First-principles data

Formula, Symmetry, System, Theory, Remark, Result, observed
orthorhombic TiTcN2, No. 59, "neutral vacancy on the nitrogen sublattice (V(N)), N-rich regime", r²SCAN, -, formation energy E_f 0.47 eV, -
orthorhombic BaRhSb2, No. 63, -, r2SCAN+rVV10, -, ρ 7.44 g cm⁻³; energy relative to the most stable decomposition products -10 meV per atom; atomisation energy per atom 4.30 eV per atom; N(EF) 0.43 per eV per atom, -
trigonal NiAl35As36, No. 164, -, r²SCAN, -, G-modulus 44 GPa; elastic modulus (E) 115 GPa, -
cubic Li2NiGa, No. 216, -, r²SCAN, -, atomic volume 12.4 A^3/atom, -
rhombohedral GaGeTe, No. 166, -, DD-r2SCANH with spin-orbit coupling, -, offset of the lowest direct gap above the band gap computed with DD-r²SCANH 0.00 eV, -
hexagonal SrGaSn (10-14), No. 194, -, r²SCAN, -, surface energy 0.57 J/m2, -
rhombohedral LaNbN2, No. 166, -, r²SCAN, -, ΔEf -1.36 eV per atom, -
tetragonal Ca2SnO4, No. 91, -, HSE, -, computed energy band gap 4.61 eV, Ca2SnO4 (Pbam): band gap 5.05 eV
A15 V3Ni, -, -, r²SCAN, -, maximum local magnetic moment 0.45 μB; μ_0M_s 0.00 T; absolute DOS spin polarization at EF 0.00 %; E(lowest non-FM order) − E(FM) -7 meV per magnetic atom, -
monoclinic Y6Pd2C, No. 14, -, HSE, -, magnetic moment per atom 0.00 Bohr magnetons per atom, -
trigonal Hf4Sn2CN, No. 164, -, GGA-PBEsol, -, ΔEf -0.99 eV per atom, -
monoclinic Pb2HfF8 (201), No. 12, -, r2SCAN+rVV10, -, surface energy 0.36 J/m2, -
Ba3MgSi2O8, P-3, -, HSE, -, computed energy band gap 6.60 eV, -
orthorhombic TlP5, No. 26, -, r²SCAN, -, ρ 4.18 g cm⁻³; energy relative to the most stable decomposition products -15 meV per atom; atomisation energy per atom 3.23 eV per atom, -
rhombohedral Pb3CdSe4, No. 166, -, r²SCAN, -, ρ 7.86 g cm⁻³; energy relative to the most stable decomposition products 36 meV per atom; atomisation energy per atom 3.12 eV per atom, -
Zr15WO32, P1, (011) surface, r²SCAN, may be polar, surface energy 1.48 J/m2, -
L21 Ni2TiGa, -, -, "RPA on RPBE's orbitals, for r2SCAN's lowest face", -, surface formation energy calculated within the random-phase approximation (RPA) 2.02 J/m2, -
LaScTeO6, P-31c, -, r²SCAN, -, B0 134 GPa, -
AuSn2, Pa-3, -, r2SCAN+rVV10, -, atomic volume 24.7 A^3/atom, AuSn2 (Pbca): volume 23.72 Å³/atom (diffraction)
rhombohedral TaNbC2 (10-14), No. 166, -, RPBE, "on (10−14), N next to Ta, H to C", DFT-RPBE energy of side-by-side NH3 dissociation products 0.40 eV, -
monoclinic GeSeS, No. 14, -, HSE, -, computed min. direct gap 2.95 eV, -
monoclinic Hg2As3Br, No. 15, "neutral vacancy on the bromine sublattice (V(Br)), Br-rich regime", r²SCAN, -, formation energy E_f 1.91 eV, -
cubic In4As3P, No. 215, cobalt interstitial (Co(i)), r2SCAN+rVV10, -, partial atomic volume of a single added Co atom 16.5 Å^3; Δμ_tot of the cell upon incorporation of a single Co atom 1.87 μB, -
tetragonal Sr2NiIrO6, No. 87, -, r²SCAN, -, atomic volume 12.1 A^3/atom, -